First-principles data

- RhLaMgSi2 (space group No. 119): r2SCAN volumetric mass density 5.677 g/cc, average nearest-neighbour interatomic distance 2.637 Å, unit-cell parameter a 4.168 Å, length of lattice vector c 10.85 Å, Rh-site bond length averaged over the 4 nearest neighbours 2.566 Å
- rutile GeO2 (space group P42/mnm), +0.8% uniaxial strain along [110]: revM11 calculated smallest valence-to-conduction band gap at the same k-point 9.619 eV [measured: unstrained GeO2 (rutile, P42/mnm): band gap = 4.6 eV]
- Ga2In2S3Se (space group No. 156), P = 3 GPa: optPBE-vdW calculated smallest valence-to-conduction band gap at the same k-point 0.792 eV
- CuRbCs4O2Te (space group No. 123), under +2.25% shear between [110] and [001]: HISS minimum optical phonon frequency ω_min at the Γ point (imaginary modes negative) 31.35 cm^-1
- NiPt (space group No. 166): HISS magnetization M 0.69 μ_B/atom [measured: NiPt (disordered, Fm-3m): saturation moment per atom = 0.25 μB (disordered, vibrating sample magnetometer)]
- barium zinc tungstate (space group No. 139), lattice fixed to that of Sr2ZnWO6: r2SCAN (remark: without LO-TO splitting) maximum zone-center phonon frequency (no LO-TO splitting) 879 cm^-1 [measured: unstrained Ba2ZnWO6 (Fm-3m): highest zone-centre phonon = 822 cm⁻¹ (powder, Raman)]
- Ca2CdZnSe2S2 (space group C2): PBEsol cell volume per atom 27.2 Å3/atom
- Zn4CdMgSe2Te4 (space group No. 21): r2SCAN minimum optical phonon frequency ω_min at the Γ point (imaginary modes negative) 43.14 cm^-1, average ε_∞ 6.881, long-wavelength refractive index n_∞ averaged over polarisation directions 2.623
- GaCu8 (space group No. 139), lattice fixed to that of Pd8Ga: r2SCAN average nearest-neighbour interatomic distance 2.706 Å, Cu-site bond length averaged over the 12 nearest neighbours 2.750 Å
- Zn3HgSTe3 (space group No. 160): GW (G0W0 from HSE06) calculated smallest valence-to-conduction band gap at the same k-point 0.772 eV
- Ag2CdI4 (space group I-42m), -2.4% biaxial strain in the (100) plane: HISS cell volume per atom 38.6 Å3/atom
- Al4GaN5 (space group No. 87): PET-OMAD-S (machine-learned potential) minimum optical phonon frequency ω_min at the Γ point (imaginary modes negative) 235.0 cm^-1, average κ_L at 300 K 25.33 W/m·K, lattice contribution to the thermal conductivity normal to the c axis at 300 K 24.05 W/m·K, κ_L along the c axis at 300 K 27.88 W/m·K, average lattice thermal conductivity of the isotopically pure crystal at 300 K 25.49 W/m·K
- LiS8 (space group P-1), at 4.5 GPa: r2SCAN+D3(BJ) calculated E_gap 0.00 eV
- Cu3SbS4 (space group P-43m): revTPSS formation energy from the elements -0.12 eV per atom [measured: Cu3SbS4 (I-42m): formation enthalpy = -200 kJ/mol (298 K, EMF)]
- rock salt silver chloride (space group No. 225): PBEsol cell volume per atom 20.2 Å3/atom [measured: volume = 21.33 Å³/atom (diffraction)]
- CrLi2O2 (space group No. 164): r2SCAN+rVV10 (remark: not the ground state) density of states N(E) averaged over approximately E_F ± 0.2 eV 0.240 states/eV per atom, spin polarization near E_F 66.36 %, max. atomic spin moment m_s 2.595 μ_B